r²SCAN run on Sr3Ru2O7 (I4/mmm), (103) surface, ending in half a plane of O over Sr finished: workfunction = 3.10 eV
r²SCAN run on hexagonal CrNiAs (P6̄2m, #189) finished: atomic volume = 13.5 A^3/atom [expt.: volume = 13.09 Å³/atom (diffraction)]
r2SCAN with HSE06 band edges run on Cu2Ga2TeS3 (C2, monoclinic), substitutional thulium impurity at the copper site (remark: further charges may be stable; 4f levels left out) finished: (+1/+2) level relative to the valence band maximum = 1.04 eV, (+1/+2) level's depth below the conduction band minimum = 0.73 eV, (0/+1) level relative to the valence band maximum = 1.05 eV, (0/+1) level's depth below the conduction band minimum = 0.72 eV
r²SCAN run on orthorhombic rubidium metavanadate(010) slab (Pbcm, #57), outermost layer O, subsurface Rb finished: computed electronic band gap of the surface = 3.20 eV
r²SCAN run on monoclinic Y₄In₂O(101̄) slab (P2₁/m, #11), outermost layer In, subsurface 3 Y finished: mean of the two principal surface stresses (tension positive) = 0.4 N/m
r2SCAN+rVV10 with HSE06 band edges run on triclinic ScPSe₃S (P1̄, #2), Zr_{Sc}, in the growth limit that most favours this defect (remark: further charges may be stable) finished: formation energy at the VBM for charge state +1 = -0.46 eV, formation energy at the VBM for charge state 0 = 0.96 eV, formation energy at the VBM for charge state -1 = 3.47 eV
r²SCAN run on La3ScO6 (R-3), (21-34) surface, ending in LaO over LaO and O finished: surface relaxation Δz of the outer O atoms (relative to the slab center, outward positive) = -0.17 angstrom, surface relaxation Δz of the outer La atoms (relative to the slab center, outward positive) = -0.24 angstrom
r2SCAN with HSE06 band edges run on monoclinic bismuth(III) oxide (P2₁/c, #14), N_{O}, Wyckoff position 4e (0.22, 0.05, 0.34), at the chemical potential limit most favorable to the defect (remark: further charges may be stable) finished: energy of defect formation with the Fermi level at the gap centre = 2.60 eV
HSE run on hexagonal Sr₂CuAgAs₂(112̄4) slab (P6̄m2, #187), outermost layer Sr₂CuAgAs₂, subsurface Sr₂CuAgAs₂, from the bulk band edges finished: ionisation energy = 3.21 eV
r2SCAN+rVV10 run on AgAuCl4 (C2/c), (112) surface, ending in Cl over Cl, from the bulk band edges finished: electron affinity χ = 6.29 eV
DD-RSH-CAM run on rhombohedral Ba₂LaSbO₆ (R3̄, #148), K_{Ba} (remark: further charges may be stable) finished: (-1/+1) level relative to the valence band maximum = 1.66 eV, (-1/+1) level's depth below the conduction band minimum = 5.58 eV
r2SCAN with HSE06 band edges run on BiAsO4 (P21/c), Bi vacancy, in the growth that favours it most finished: energy of defect formation with the Fermi level at the gap centre = 1.83 eV
r²SCAN run on γ-lithium phosphate(100) slab, outermost layer Li₂O₂, subsurface PO finished: height of occupied surface states above the valence-band maximum (VBM) = 0.29 eV, mean of the two principal surface stresses (tension positive) = -0.1 N/m
r2SCAN with HSE06 band edges run on monoclinic Ca₉CdO₁₀ (C2/m, #12), Li_{Cd} (remark: further charges may be stable) finished: photoluminescence linewidth at 300 K for recombination of a conduction-band electron with the defect in charge state 0 = 0.58 eV
r2SCAN+U run on monoclinic NiSn(SO₄)₂(001) slab (C2/m, #12), outermost layer a half layer of Sn, subsurface O, from the bulk band edges finished: electron affinity χ = 2.60 eV
r2SCAN with HSE06 band edges run on NdCuS2 (P21/c), Nd vacancy, in the growth that favours it most finished: formation energy at the VBM for charge state +1 = 2.82 eV, formation energy at the VBM for charge state -1 = 3.16 eV, formation energy at the VBM for charge state -2 = 4.05 eV, formation energy at the VBM for charge state -3 = 4.39 eV
r2SCAN+rVV10 run on In3GaSb4 (P-43m), (100) surface, ending in half a plane of In over 2 Sb finished: surface energy σ = 0.71 J/m2
PBE0 run on orthorhombic disilicon dinitride oxide (Cmc2₁, #36), V_{Si}–V_{O} (remark: the host may rearrange around v_Si(-2); v_Si can rearrange into a lower defect) finished: binding energy of the complex (energy cost of separating the pair) for V_{O}× + V_{Si}′′ ⇌ (V_{O}-V_{Si})′′ = 2.98 eV
r2SCAN with HSE06 band edges run on NaLiB2N2H10 (P-1), N vacancy, site 2i at 0.11 0.76 0.14, in equilibrium with the phases into which the crystal would decompose finished: energy of defect formation with the Fermi level at the gap centre = 1.03 eV
r2SCAN with HSE06 band edges run on NdOCl (P4/nmm), Nd vacancy finished: non-4f unpaired-electron count for net charge +3 = 0.00, non-4f unpaired-electron count for net charge +2 = 1, non-4f unpaired-electron count for net charge +1 = 0.00, non-4f unpaired-electron count for net charge -2 = 1, non-4f unpaired-electron count for net charge -3 = 0.00
r²SCAN run on tetragonal Ba₄CaMg(101) slab (P4/mmm, #123), outermost layer CaMg, subsurface Ba finished: workfunction = 2.85 eV
r²SCAN run on orthorhombic Y₂AlGe₃(100) slab (Pnma, #62), outermost layer Ge, subsurface Al finished: workfunction = 4.12 eV
r²SCAN run on hexagonal Zr₄AlC₃(101̄0) slab (P6₃/mmc, #194), outermost layer Al (out of Zr₂AlC₂), subsurface 2 Zr (out of Zr₄C₂), 2 C (out of Zr₂AlC₂), Zr₂Al (out of Zr₂AlC₂), Zr₂C₂ (out of Zr₄C₂), Zr₂C₂ (out of Zr₂AlC₂) and Zr₂AlC₂ finished: mean of the two principal surface stresses (tension positive) = 1.0 N/m
r2SCAN+rVV10 run on monoclinic Ge₂SbS₃(101̄) slab (P2₁/m, #11), outermost layer S, subsurface 2 S finished: mean of the two principal surface stresses (tension positive) = 0.2 N/m